Computed values

Tl3Bi2O4I3 (P4/mmm) was studied in r2SCAN+rVV10, where its mean atomic volume equals 23.8 Å³ per atom.

ordered MnGe0.5Si0.5Te3 (P31m) was studied in r²SCAN, where its mean atomic volume equals 30.0 Å³ per atom.

ordered Zr0.5Ti0.5Al2 (F-43m) was studied in r²SCAN, where its mean atomic volume equals 16.8 Å³ per atom.

Within r2SCAN+rVV10, MoBr4 (P2/c) is found to have a mean atomic volume of 29.4 Å³ per atom.

Within r²SCAN, Ni3PbGeS2 (R-3m) is found to have a mean atomic volume of 16.5 Å³ per atom.

Within r²SCAN, GdIrAgH6 (F-43m) is found to have a mean atomic volume of 9.7 Å³ per atom.

NdZn5 (P6/mmm) was studied in r²SCAN, where its mean atomic volume equals 17.2 Å³ per atom. Experiment gives NdZn5 (P6/mmm) a volume of 17.88 Å³/atom (diffraction).

Within r2SCAN+rVV10, RbCrCl3 (C2/c) is found to have a mean atomic volume of 25.7 Å³ per atom.

CrV2O4 (I41md) was studied in r²SCAN, where its mean atomic volume equals 9.6 Å³ per atom.

NbCoBe4 (P-6m2) was studied in r²SCAN, where its mean atomic volume equals 10.1 Å³ per atom.

Within HSE06, K4PtO2 (R-3m) is found to have a mean atomic volume of 21.6 Å³ per atom.

MgZrF6 (Fm-3m) was studied in r²SCAN, where its mean atomic volume equals 15.8 Å³ per atom.